[HSE06] SrSiN2 [Cmce]: volume = 13.7 Å³/atom [experimental value: SrSiN2 (P21/c): volume = 13.71 Å³/atom (150 K, diffraction)]
[HSE06+D3(BJ)] Zr3TiSe2Te6 [P2/m], +2% biaxial strain in the (001) plane, other dimensions held: density of states within about 0.4 eV of the Fermi level = 0.206 states/eV per atom, energy relative to the unstrained cell = 6.073 meV/atom, mean in-plane stress, positive in tension = 1.742 GPa